Within r2SCAN+U, Y2NiCoO6 (yttrium nickel cobalt oxide) (R-3) is found to have a band gap pressure coefficient of -2.2 meV/GPa, a calculated band-gap deformation potential dE_g/d ln V of 0.39 eV, a calculated direct band gap deformation potential ∂E_g,dir/∂ln V of 0.14 eV, a logarithmic volume derivative of the magnetic moment of 0.52 and a bulk modulus −V(∂P/∂V) of 178 GPa.
Within r2SCAN+U, Bi2InCrO6 (bismuth indium chromium oxide) (P21/c) is found to have a band gap pressure coefficient of 14.2 meV/GPa, a calculated band-gap deformation potential dE_g/d ln V of -2.37 eV, a calculated direct band gap deformation potential ∂E_g,dir/∂ln V of -2.37 eV, a logarithmic volume derivative of the magnetic moment of 0.16 and a bulk modulus −V(∂P/∂V) of 167 GPa.
Within r2SCAN, ScNbIr2Sb2 (Pmn21) is found to have a band gap pressure coefficient of -2.8 meV/GPa, a calculated band-gap deformation potential dE_g/d ln V of 0.45 eV, a calculated direct band gap deformation potential ∂E_g,dir/∂ln V of -0.11 eV and a bulk modulus −V(∂P/∂V) of 160 GPa.
La2YRhO6 (lanthanum yttrium rhodium oxide) (P21/c) was studied in r2SCAN, where its band gap pressure coefficient equals 14.5 meV/GPa, its calculated band-gap deformation potential dE_g/d ln V equals -2.45 eV, its calculated direct band gap deformation potential ∂E_g,dir/∂ln V equals -2.91 eV and its bulk modulus −V(∂P/∂V) equals 169 GPa.
C8H14O8 (P-1) was studied in r2SCAN+rVV10, where its band gap pressure coefficient equals -28.5 meV/GPa, its calculated band-gap deformation potential dE_g/d ln V equals 0.49 eV, its calculated direct band gap deformation potential ∂E_g,dir/∂ln V equals 0.79 eV and its bulk modulus −V(∂P/∂V) equals 17.2 GPa.
Hg2(H4TeO6)(H6TeO6)·2H2O (P-1) was studied in r2SCAN+rVV10, where its band gap pressure coefficient equals -22.2 meV/GPa, its calculated band-gap deformation potential dE_g/d ln V equals 0.43 eV, its calculated direct band gap deformation potential ∂E_g,dir/∂ln V equals 0.05 eV and its bulk modulus −V(∂P/∂V) equals 19.2 GPa.
Within r2SCAN, cubic perovskite CdF3K is found to have a band gap pressure coefficient of 6.7 meV/GPa, a calculated band-gap deformation potential dE_g/d ln V of -0.44 eV, a calculated direct band gap deformation potential ∂E_g,dir/∂ln V of -6.79 eV and a bulk modulus −V(∂P/∂V) of 65.8 GPa.
Within r2SCAN, N2O3Zr3 (Cm) is found to have a band gap pressure coefficient of 4.4 meV/GPa, a calculated band-gap deformation potential dE_g/d ln V of -0.83 eV and a bulk modulus −V(∂P/∂V) of 188 GPa.
Sb2Se3 (Fdd2) was studied in r2SCAN+rVV10, where its band gap pressure coefficient equals -210 meV/GPa, its calculated band-gap deformation potential dE_g/d ln V equals 4.06 eV, its calculated direct band gap deformation potential ∂E_g,dir/∂ln V equals 4.02 eV and its bulk modulus −V(∂P/∂V) equals 19.3 GPa. In the lab, Sb2Se3 (Pnma) shows a pressure slope of the gap of -140 meV/GPa and a bulk modulus of 30 GPa (powder, pressure-volume equation of state).
Within r2SCAN+rVV10, Ga2AlTe3 (C2/m) is found to have a band gap pressure coefficient of -115 meV/GPa, a calculated band-gap deformation potential dE_g/d ln V of 2.20 eV, a calculated direct band gap deformation potential ∂E_g,dir/∂ln V of 2.33 eV and a bulk modulus −V(∂P/∂V) of 19.1 GPa.
C35H24N2O14Rh2 (P-1) was studied in r2SCAN+rVV10, where its band gap pressure coefficient equals 19.6 meV/GPa, its calculated band-gap deformation potential dE_g/d ln V equals -0.23 eV, its calculated direct band gap deformation potential ∂E_g,dir/∂ln V equals -0.24 eV and its bulk modulus −V(∂P/∂V) equals 11.8 GPa.
Within r2SCAN, O2SSc2 (P-3m1) is found to have a band gap pressure coefficient of 17.1 meV/GPa, a calculated band-gap deformation potential dE_g/d ln V of -2.55 eV, a calculated direct band gap deformation potential ∂E_g,dir/∂ln V of -2.20 eV and a bulk modulus −V(∂P/∂V) of 149 GPa.